First-principles data

LuCuSn (P63mc) / r²SCAN / a-axis lattice constant: 4.457 Å / lattice parameter c: 7.114 Å; vs lab value: a = 4.464, c = 7.09 Å (powder and single-crystal XRD)
polar orthorhombic (Pca21) ZrO2 with Sc on 6.25% of the cation sites, compensating vacancies on 1.56% of the O sites and uncompensated vacancies on 1.56% of the O sites, stress-free, one quasi-random Zr30Sc2O62 cell / r2SCAN+rVV10 (remark: not checked against measurements) / unit-cell parameter a: 5.256 Å / cell length b: 5.057 Å / lattice constant c: 5.087 Å
cubic SrTiO3 (No. 221), cubic perovskite structure / r²SCAN (remark: in r2SCAN the structure is unstable, or nearly so, even before it's strained) / a-axis lattice constant: 3.906 Å; vs lab value: a = 3.9 Å (cubic perovskite, ceramic, 298 K, powder XRD)
wurtzite ZnO with Ca on 8.33% of the cation sites, (0001) film at +2% biaxial strain, one quasi-random Zn44Ca4O48 cell / r²SCAN (remark: not checked against measurements) / unit-cell parameter a: 3.347 Å / lattice constant c: 5.095 Å
Mg-Ta co-doped wurtzite AlN with 33.3% Mg and 16.7% Ta on the cation sites, stress-free, one quasi-random Al24Mg16Ta8N48 cell / HSE06 (remark: not checked against measurements) / unit-cell parameter a: 3.280 Å / lattice constant c: 4.999 Å
polar o-ZrO2 with 3.12% of the cations replaced by Ca and 1.56% of the O sites left vacant as compensation, (001) film at +1% biaxial strain, one quasi-random Zr31CaO63 cell / r²SCAN (remark: not checked against measurements) / unit-cell parameter a: 5.341 Å / cell length b: 5.127 Å / lattice constant c: 5.087 Å
layered hexagonal (held flat) GaN with B on 8.33% of the cation sites, clamped to the wurtzite phase's (0001) plane at -2% biaxial strain, one quasi-random Ga44B4N48 cell / PBEsol (remark: not checked against measurements) / unit-cell parameter a: 3.067 Å / lattice constant c: 5.767 Å
Ca-doped wurtzite ZnO with Ca on 16.7% of cation sites, stress-free, one quasi-random Zn40Ca8O48 cell / HSE06 (remark: not checked against measurements) / unit-cell parameter a: 3.337 Å / lattice constant c: 5.261 Å
In-doped wurtzite AlN with In on 8.33% of cation sites, filling adjacent (0001) planes one after another, stress-free, Al44In4N48 cell / r2SCAN+rVV10 (remark: not checked against measurements) / unit-cell parameter a: 3.137 Å / lattice constant c: 5.045 Å
cubic HfC (No. 225) / r²SCAN / a-axis lattice constant: 4.641 Å / formation enthalpy (against diamond): -1.14 eV atom⁻¹; vs lab value: a = 4.644 Å (NaCl type)
Pca21-phase HfO2 doped with 6.25% Gd and 3.12% Ti (cation-site basis) and containing 1.56% compensating O vacancies (O-site basis), stress-free, one quasi-random Hf29Gd2TiO63 cell / HSE06 (remark: not checked against measurements) / unit-cell parameter a: 5.253 Å / cell length b: 5.063 Å / lattice constant c: 5.091 Å
Sc-doped wurtzite GaN with Sc on 25% of cation sites, (0001) film at +2% biaxial strain, one quasi-random Ga36Sc12N48 cell / PBEsol (remark: not checked against measurements) / unit-cell parameter a: 3.334 Å / lattice constant c: 5.100 Å
ZnO in the flat-layer P6_3/mmc-type hexagonal structure (planarity imposed), 50% of cation sites occupied by Mg, stress-free, one quasi-random Zn24Mg24O48 cell / LDA (remark: not checked against measurements) / unit-cell parameter a: 3.421 Å / lattice constant c: 4.248 Å
wurtzite ZnO with Be on 41.7% of the cation sites, stress-free, one quasi-random Zn28Be20O48 cell / HSE06 (remark: not checked against measurements) / unit-cell parameter a: 3.012 Å / lattice constant c: 4.869 Å
Ruddlesden-Popper phase Sr3Hf2O7, stress-free, space group Cmc21, the ideal Ruddlesden-Popper cell's axes a ≤ b / PBEsol / cell parameter a: 4.080 Å / unit-cell dimension b: 4.080 Å / lattice parameter c: 20.754 Å / formula-unit volume: 172.76 Å3
anatase polymorph of TiO2 with 1 O-site vacancy and substitution of 2 Ti by La per 16 formula units, lowest arrangement found, stress-free, space group Pm, the ideal anatase cell's axes a ≤ b / LDA (remark: not checked against measurements; the anatase cell is partly reconstructed; functionals give different space groups) / cell parameter a: 3.747 Å / unit-cell dimension b: 3.799 Å / lattice parameter c: 9.661 Å / formula-unit volume: 34.37 Å3 / maximum deviation of the cell angles from 90°: 1.3 deg
layered hexagonal (held flat) GaN with Y on 16.7% of the cation sites, clamped to the wurtzite phase's (0001) plane at +3% biaxial strain, one quasi-random Ga40Y8N48 cell / r²SCAN (remark: not checked against measurements) / unit-cell parameter a: 3.391 Å / lattice constant c: 4.862 Å
anatase TiO2 with 1 Be for Ti and 2 interstitial H in 8 formula units, lowest arrangement found, stress-free, space group P1, the ideal anatase cell's axes a ≤ b / r2SCAN+rVV10 (remark: not checked against measurements) / cell parameter a: 3.659 Å / unit-cell dimension b: 3.825 Å / lattice parameter c: 9.622 Å / formula-unit volume: 33.65 Å3 / maximum deviation of the cell angles from 90°: 1.8 deg
La/P co-substituted rutile TiO2 (1 La and 1 P per 8 f.u., each replacing one Ti), lowest arrangement found, stress-free, space group P1, the ideal rutile cell's axes a ≤ b / r2SCAN+rVV10 (remark: not checked against measurements; the rutile cell is partly reconstructed) / cell parameter a: 4.671 Å / unit-cell dimension b: 5.420 Å / lattice parameter c: 2.890 Å / formula-unit volume: 35.90 Å3 / maximum deviation of the cell angles from 90°: 10.6 deg
wurtzite AlN co-doped with Ca on 8.33% of cation sites and O on 8.33% of anion sites, stress-free, one quasi-random Al44Ca4N44O4 cell / LDA (remark: not checked against measurements) / unit-cell parameter a: 3.141 Å / lattice constant c: 4.964 Å
wurtzite AlN with Yb on 4.17% of the cation sites, stress-free, one quasi-random Al46Yb2N48 cell / r2SCAN+rVV10 (remark: not checked against measurements) / unit-cell parameter a: 3.130 Å / lattice constant c: 4.998 Å
Lu-doped rocksalt Al0.67Sc0.33N with 8.33% of the cation sites substituted, stress-free, one quasi-random Al28Sc16Lu4N48 cell / r2SCAN+rVV10 (remark: not checked against measurements) / unit-cell parameter a: 4.281 Å
tetragonal WSi2 (No. 139), C11b structure / RPBE / a-axis lattice constant: 3.241 Å / lattice parameter c: 7.890 Å; vs lab value: a = 3.218, c = 7.9 Å (tetragonal)
Mg-doped wurtzite ZnO with Mg on 16.7% of cation sites, (0001) film at +3% biaxial strain, one quasi-random Zn40Mg8O48 cell / PBEsol (remark: not checked against measurements) / unit-cell parameter a: 3.333 Å / lattice constant c: 5.020 Å
Ruddlesden-Popper phase Ba2TiO4, (001) film at -2% biaxial strain, space group I4/mmm, the ideal Ruddlesden-Popper cell's axes a ≤ b / LDA (remark: not checked against measurements) / cell parameter a: 3.865 Å / unit-cell dimension b: 3.865 Å / lattice parameter c: 13.300 Å / formula-unit volume: 99.32 Å3 / average bond angle at the anions bridging octahedra: 180.0 deg
ilmenite-type AgBiO3 / r²SCAN / a (hexagonal axes): 5.682 Å / lattice parameter c (hexagonal setting): 15.785 Å
cubic Hg3Tl (No. 221) / r²SCAN / a-axis lattice constant: 4.784 Å; vs lab value: a = 4.624 Å (diffraction)
tetragonal Hf2Si (No. 140) / PBEsol / a-axis lattice constant: 6.5096 Å / lattice parameter c: 5.1461 Å; vs lab value: a = 6.553, c = 5.186 Å (polycrystal, X-ray powder diffraction)
LuNi4B (P6/mmm) / PBEsol / a-axis lattice constant: 4.8594 Å / lattice parameter c: 6.8579 Å; vs lab value: a = 4.934, c = 6.918 Å (298 K)
cubic PtAl2 (No. 225), fluorite-type structure / PBEsol / a-axis lattice constant: 5.896 Å; vs lab value: a = 5.922 Å (cubic)
zinc blende GaN co-doped with 16.7% Zn and 16.7% Hf on the cation sites, stress-free, one quasi-random Ga32Zn8Hf8N48 cell / r²SCAN (remark: not checked against measurements) / unit-cell parameter a: 4.589 Å
Y,Nb-codoped polar orthorhombic HfO2 (Pca2₁) with 12.5% Y and 12.5% Nb on the cation sites, stress-free, one quasi-random Hf24Y4Nb4O64 cell / r2SCAN+rVV10 (remark: not checked against measurements) / unit-cell parameter a: 5.251 Å / cell length b: 5.041 Å / lattice constant c: 5.070 Å